Computed values

formula & space group & observed & functional & cell volume per atom [Å3/atom] \\
\hline
Fe$_{2}$Mo$_{3}$N$_{6}$ & P$\bar{3}$1m, no. 162 & - & r²SCAN & 10.2 \\
BiSn$_{3}$Sr$_{3}$Tl & Pm, no. 6 & - & r²SCAN & 33.5 \\
Cs$_{2}$Li$_{2}$NiO$_{4}$ & P$\bar{1}$, no. 2 & - & r2SCAN+rVV10 & 17.4 \\
As$_{4}$Fe$_{3}$Sr$_{2}$ & Ccce, no. 68 & - & r²SCAN & 21.3 \\
Cl$_{6}$EuNa$_{3}$ & R$\bar{3}$, no. 148 & - & r²SCAN & 27.3 \\
Cl$_{10}$N$_{5}$P$_{5}$ & P1, no. 1 & Cl10N5P5 (Pnma): volume = 23.65 Å³/atom (diffraction) & r2SCAN+D4 & 22.9 \\
GeTc2O6 & P-31m & - & r²SCAN & 9.9 \\
double perovskite InO$_{6}$SbSr$_{2}$ & - & - & GGA-PBE & 13.9 \\
O$_{2}$Te & Pca2$_{1}$, no. 29 & O2Te (P41212): volume = 14.66 Å³/atom (diffraction) & r²SCAN & 15.7 \\
Si2O3(OH)2 & C2 & - & r2SCAN+rVV10 & 11.5 \\
half-Heusler PtSnTh & - & - & GGA-PBE & 26.4 \\
Ca$_{2}$F$_{7}$Y & P$\bar{1}$, no. 2 & - & r²SCAN & 12.5 \\
Cl$_{6}$TaTl & C2/c, no. 15 & - & GGA-PBE & 33.8 \\
Rh$_{2}$SiTe$_{2}$ & C2/m, no. 12 & - & r2SCAN+rVV10 & 20.2 \\
Al$_{2}$As$_{2}$PbSe & R3m, no. 160 & - & r²SCAN & 25.2 \\
CoGeNiO$_{4}$ & Imma, no. 74 & - & GGA-PBE & 10.4 \\
Lu$_{2}$Pt$_{2}$Y & P4$_{2}$/mnm, no. 136 & - & r²SCAN & 22.6 \\
LuAlO3 & Pnma & - & GGA-PBE & 10.2 \\
BaBi$_{2}$O$_{4}$ & P2$_{1}$/m, no. 11 & - & r²SCAN & 19.2 \\
Ba$_{3}$GeO & Pnma, no. 62 & - & r²SCAN & 31.1 \\
AsSTe & P2$_{1}$/c, no. 14 & - & r2SCAN+D4 & 27.8 \\
Bi$_{2}$O$_{6}$U & P$\bar{3}$m1, no. 164 & - & r²SCAN & 13.9 \\
Au$_{2}$In$_{3}$Pb & Pn$\bar{3}$m, no. 224 & - & r²SCAN & 25.1 \\
EuO$_{5}$SiZr & C2/c, no. 15 & - & r2SCAN+rVV10 & 13.2 \\